DFT results

With rev-vdW-DF2, we obtain for Mg2CdGeS4 in Cm (+2% biaxial strain in the (001) plane) a mean atomic volume of 19.6 Å^3/atom.
Calculations on cubic La3HgO in Pm-3m with r2SCAN yield a mean atomic volume of 25.7 Å^3/atom.
Calculations on Fe7Ru in Fm-3m with SevenNet-l3i5 (machine-learned potential) yield a mean atomic volume of 11.6 Å^3/atom.
Calculations on monoclinic ordered Cd0.5Zn0.5Se0.75Te0.25 in C2 with PET-OMAD-S (machine-learned potential) yield a mean atomic volume of 26.5 Å^3/atom.
With PBEsol, we obtain for W3Ge in Pm-3n a mean atomic volume of 15.1 Å^3/atom.
Calculations on tetragonal Ti4Ag3Au5 in I4mm with PBEsol yield a mean atomic volume of 16.7 Å^3/atom.
Calculations on InGa3Al4As8 in C2 (at 4.5 GPa) with PET-MAD-S 1.6 (machine-learned potential) yield a mean atomic volume of 22.1 Å^3/atom.
Calculations on monoclinic PtCo2Cu2Al5 in C2/m with r2SCAN yield a mean atomic volume of 13.5 Å^3/atom.
With HSE12s, we obtain for orthorhombic Hf4TiMo in Amm2 (at p = 4 GPa) a mean atomic volume of 20.0 Å^3/atom.
With r2SCAN, we obtain for rhombohedral In4BNSb4 in R3m a mean atomic volume of 27.4 Å^3/atom.
With PET-MAD-S 1.6 (machine-learned potential), we obtain for orthorhombic Mg2RhIn in Cmcm a mean atomic volume of 17.6 Å^3/atom.
Calculations on orthorhombic tin monoxide in Pca2_1 with rev-vdW-DF2 yield a mean atomic volume of 19.5 Å^3/atom. In the lab, SnO (P4/nmm) shows a volume of 17.48 Å³/atom (diffraction).
With N12, we obtain for trigonal In6N4PAs in P3m1 a mean atomic volume of 18.6 Å^3/atom.
Calculations on rhombohedral ordered Cd0.375Zn0.625Te in R3m (at p = 3 GPa) with bond-order (force field) yield a mean atomic volume of 28.1 Å^3/atom.
With HSE06, we obtain for hexagonal Nb3Zr3VBi2 in P-62m a mean atomic volume of 20.7 Å^3/atom.
With rVV10, we obtain for triclinic C30H12O4 in P-1 (at p = 2 GPa) a mean atomic volume of 8.7 Å^3/atom. Experiment gives C30H12O4 (P-1) at ambient pressure a volume of 9.64 Å³/atom (100 K, diffraction).
With PET-OMat-S (machine-learned potential), we obtain for orthorhombic Mn2SnPb3 in Fmm2 ((001)-plane biaxial strain: -1.2%) a mean atomic volume of 22.6 Å^3/atom.
With SG4, we obtain for rhombohedral La2PtNi3 in R-3m a mean atomic volume of 16.8 Å^3/atom.
Calculations on cubic NiH3 in Pm-3m with r2SCAN yield a mean atomic volume of 4.6 Å^3/atom.
Calculations on ZnTl2CdF6 in P4/mmm (at 3 GPa) with SevenNet-0 (machine-learned potential) yield a mean atomic volume of 15.8 Å^3/atom.
Calculations on Co2Al5 in P63/mmc (-0.8% biaxial strain in the (11-20) plane) with SevenNet-0 (machine-learned potential) yield a mean atomic volume of 13.8 Å^3/atom. As measured, unstrained Co2Al5 (P63/mmc) has a volume of 13.67 Å³/atom (diffraction).
With PET-OMat-S (machine-learned potential), we obtain for monoclinic LaYbH2O4 in Pm a mean atomic volume of 12.0 Å^3/atom.
Calculations on rhombohedral MnPt2Al4 in R-3m with SOGGA yield a mean atomic volume of 14.7 Å^3/atom.
With r2SCAN, we obtain for Mo4InAlC2 in P-6m2 a mean atomic volume of 13.9 Å^3/atom.
With PBEsol, we obtain for tetragonal LaCuNb2O7Br in P4/mmm a mean atomic volume of 14.6 Å^3/atom.
Calculations on L12 TiPd3 in Pm-3m ((111)-plane biaxial strain: -1%) with LDA yield a mean atomic volume of 13.9 Å^3/atom. When unstrained TiPd3 (Pm-3m) is measured, the volume is 13.94 Å³/atom (diffraction).
With SG4, we obtain for tetragonal NiPtRu6 in P4/nmm a mean atomic volume of 13.2 Å^3/atom.
With PET-OMAD-S (machine-learned potential), we obtain for Mo2V2C3 in R3m (at 4 GPa) a mean atomic volume of 10.1 Å^3/atom.
With SevenNet-l3i5 (machine-learned potential), we obtain for trigonal Nb2Ti3Mo4 in P-3m1 a mean atomic volume of 16.7 Å^3/atom.
Calculations on tetragonal Zr4TaN4 in I4/m ((001)-plane biaxial strain: +2%) with BEEF-vdW yield a mean atomic volume of 13.5 Å^3/atom.
Calculations on tetragonal Nb3MoRu2 in P4/mmm ((001)-plane biaxial strain: +1%) with MACE-MPA-0 (machine-learned potential) yield a mean atomic volume of 16.6 Å^3/atom.
With SevenNet-0 (machine-learned potential), we obtain for triclinic BaAl in P-1 a mean atomic volume of 36.4 Å^3/atom.